Calculated properties

Compound  Space group  Case  experiment  Functional  Work function [eV]
L12 LaTl3  Pm-3m  (111) surface, 5.5 Å film  -  DFT-PBEsol  3.42
CdI2-type IrTe2  -  sheet, layer count 2  IrTe2 (P-3m1): work function = 5.3 eV (single crystal, (001) face, 298 K, photoemission secondary-electron edge)  PBE+D3(BJ)  4.80
LiRuGa2  -  (110) film, around 11 angstroms thick, outermost gallium swapped out for indium  -  RPBE  3.73
HfNbAl6  C2/m  (010) surface, 7.8 Å film  -  DFT-PBE  4.19